DFT results

Q: What does rev-vdW-DF2 give for gallium monoarsenide (No. 194)?
A: The density is 4.430 g/cm3, the average nearest-neighbor distance is 2.365 Å, the unit cell dimension a is 4.097 Å and the mean distance d_avg of the 3 nearest atoms from the Ga site is 2.365 Å.
Measurements on GaAs (F-43m) find a density of 5.32 g/cm³ (semi-insulating).

Task: estimate the DFT-PBE result for CSi6 (R3m).
Answer: density 2.450 g/cm3, average nearest-neighbor distance 2.172 Å, unit cell dimension a 3.656 Å, lattice parameter c 63.42 Å and mean distance d_avg of the 4 nearest atoms from the C site 2.113 Å

Q: What does DFT-PBE give for Heusler SnNi2Mn (No. 225)?
A: The density is 8.693 g/cm3, the average nearest-neighbor distance is 2.623 Å, the unit cell dimension a is 6.059 Å and the mean distance d_avg of the 8 nearest atoms from the Ni site is 2.623 Å.
Measurements on it find a = 6.048 Å (L2_1 (Heusler)).

Q: What does PBE+D3(BJ) give for SbGaAs2 (No. 156)?
A: The density is 5.097 g/cm3, the average nearest-neighbor distance is 2.538 Å, the unit cell dimension a is 3.967 Å, the lattice parameter c is 8.159 Å and the mean distance between the As site and its first-shell neighbors is 2.573 Å.

Task: estimate the DFT (LDA) result for Zr2Si3C3Sn2 (No. 160).
Answer: density 5.645 g/cm3, average nearest-neighbor distance 2.171 Å, unit cell dimension a 3.171 Å, lattice parameter c 54.73 Å and mean distance between the Zr site and its first-shell neighbors 3.014 Å

Task: estimate the DFT-PBE result for Sn3WO8 (P2).
Answer: density 6.997 g/cm3, average nearest-neighbor distance 1.995 Å, unit cell dimension a 5.028 Å, b-axis lattice constant 5.829 Å, lattice parameter c 5.423 Å and β (conventional cell) 94.02 degrees

Task: estimate the DFT-PBEsol result for Ir5B4 (No. 194).
Answer: density 16.88 g/cm3, average nearest-neighbor distance 2.134 Å, unit cell dimension a 3.498 Å, lattice parameter c 18.64 Å and mean distance between the Ir site and its first-shell neighbors 2.241 Å

Task: estimate the DFT-PBEsol result for CdMgGe2O4 (No. 160).
Answer: density 5.164 g/cm3, average nearest-neighbor distance 2.034 Å, unit cell dimension a 3.397 Å, lattice parameter c 33.39 Å and mean distance d_avg of the 4 nearest atoms from the Ge site 2.174 Å

Q: What does PBE+D3(BJ) give for SnZnO2 (No. 99)?
A: The density is 5.374 g/cm3, the average nearest-neighbor distance is 2.069 Å, the unit cell dimension a is 3.872 Å, the lattice parameter c is 4.452 Å and the mean distance d_avg of the 4 nearest atoms from the Zn site is 2.017 Å.

Q: What does DFT-PBE give for H4AsF (No. 186)?
A: The density is 0.982 g/cm3, the average nearest-neighbor distance is 1.348 Å and the mean distance d_avg of the 4 nearest atoms from the As site is 1.689 Å.

Task: estimate the DFT-PBE result for BiTl2Rb (No. 225) ((001) plane strained biaxially by +1.6%).
Answer: density 8.103 g/cm3, average nearest-neighbor distance 3.605 Å, minimum first-shell coordination distance d_min of Bi 3.605 Å, d_max from Bi to its first coordination shell 3.605 Å and strain perpendicular to the (001) plane -2.056 %

Task: estimate the DFT-PBEsol result for TiErC4 (No. 47).
Answer: density 7.885 g/cm3, average nearest-neighbor distance 1.838 Å, unit cell dimension a 2.643 Å, b-axis lattice constant 3.434 Å, lattice parameter c 6.105 Å and mean distance d_avg of the 12 nearest atoms from the Ti site 2.296 Å

Q: What does DFT-PBE give for W3Zr2NbN6 (No. 156)?
A: The density is 11.55 g/cm3, the average nearest-neighbor distance is 2.185 Å, the unit cell dimension a is 3.134 Å, the lattice parameter c is 15.39 Å and the mean distance between the W site and its first-shell neighbors is 2.184 Å.

Task: estimate the DFT-PBEsol result for Na2LiAlH6 (Fm-3m) (-2% uniaxial strain along [110]).
Answer: density 1.498 g/cm3, average nearest-neighbor distance 1.913 Å, minimum first-shell coordination distance d_min of Al 1.741 Å, d_max from Al to its first coordination shell 1.756 Å and strain averaged over the two transverse directions 0.365 %
Experiment gives unstrained Na2LiAlH6 (Fm-3m) a density of 1.405 g/cm³.

Q: What does DFT-PBEsol give for B19 PtMo?
A: The density is 16.25 g/cm3, the average nearest-neighbor distance is 2.718 Å, the unit cell dimension a is 4.456 Å, the b-axis lattice constant is 2.718 Å, the lattice parameter c is 4.913 Å and the mean distance d_avg of the 12 nearest atoms from the Pt site is 2.761 Å.
Experiment gives it a = 4.475, b = 2.729, c = 4.914 Å (on the paper's own axes). Experiment gives PtMo (phase not stated) a density of 15.7 g/cm³ (approximate).

Task: estimate the DFT-PBE result for InGaAl2P3As (Amm2) (Amm2 order with 100% unlike pairs).
Answer: density 3.707 g/cm3, average nearest-neighbor distance 2.421 Å, unit cell dimension a 8.039 Å, b-axis lattice constant 8.023 Å and lattice parameter c 11.29 Å

Q: What does DFT (LDA) give for CrLiS2 (No. 164)?
A: The density is 3.473 g/cm3, the average nearest-neighbor distance is 2.408 Å, the unit cell dimension a is 3.420 Å, the lattice parameter c is 5.810 Å and the mean distance d_avg of the 6 nearest atoms from the Cr site is 2.362 Å.
Measurements on it find a density of 3.26 g/cm³ (ordered NiAs type, X-ray density, X-ray diffraction) and a = 3.456, c = 6.02 Å (filled CdI2 type).

Q: What does DFT-PBEsol give for zinc-blende ZnSe (F-43m)?
A: The density is 5.341 g/cm3, the average nearest-neighbor distance is 2.443 Å, the unit cell dimension a is 5.641 Å and the mean distance d_avg of the 4 nearest atoms from the Zn site is 2.443 Å.
Experiment gives it a density of 5.28 g/cm³ (sphalerite) and a = 5.67 Å (cubic).

Q: What does DFT-PBEsol give for AlSc5N6 (No. 12)?
A: The density is 4.340 g/cm3, the average nearest-neighbor distance is 2.181 Å, the unit cell dimension a is 16.16 Å, the b-axis lattice constant is 3.116 Å, the lattice parameter c is 5.407 Å and the β (conventional cell) is 109.2 degrees.

Q: What does DFT-PBEsol give for GePb2C2Sn (No. 44)?
A: The density is 8.164 g/cm3, the average nearest-neighbor distance is 2.298 Å, the unit cell dimension a is 3.900 Å, the b-axis lattice constant is 11.68 Å, the lattice parameter c is 5.622 Å and the mean distance d_avg of the 3 nearest atoms from the Pb site is 2.337 Å.

Q: What does DFT-PBEsol give for NiMoSi2 (No. 123)?
A: The density is 7.048 g/cm3, the average nearest-neighbor distance is 2.532 Å, the unit cell dimension a is 3.999 Å, the lattice parameter c is 3.106 Å and the mean distance d_avg of the 12 nearest atoms from the Mo site is 2.630 Å.

Task: estimate the DFT-PBEsol result for Au2ClBr (No. 38).
Answer: density 10.16 g/cm3, average nearest-neighbor distance 2.744 Å, unit cell dimension a 3.557 Å, b-axis lattice constant 4.021 Å, lattice parameter c 11.64 Å and mean distance between the Au site and its first-shell neighbors 2.756 Å

Q: What does PBE+D3(BJ) give for zirconium disulphide (No. 164)?
A: The density is 3.948 g/cm3, the average nearest-neighbor distance is 2.557 Å, the unit cell dimension a is 3.633 Å, the lattice parameter c is 5.716 Å and the mean distance d_avg of the 6 nearest atoms from the Zr site is 2.557 Å.
As measured, ZrS2 (P-3m1) has a density of 3.82 g/cm³ (hexagonal, theoretical density) and a = 3.661, c = 5.815 Å.

Q: What does DFT-PBE give for vanadium(IV) oxide (No. 225)?
A: The density is 5.149 g/cm3, the average nearest-neighbor distance is 2.056 Å, the unit cell dimension a is 4.747 Å and the shortest V nearest-neighbor distance is 2.056 Å.
Measurements on VO2 (P21/c) find a density of 4.65 g/cm³ (specific gravity).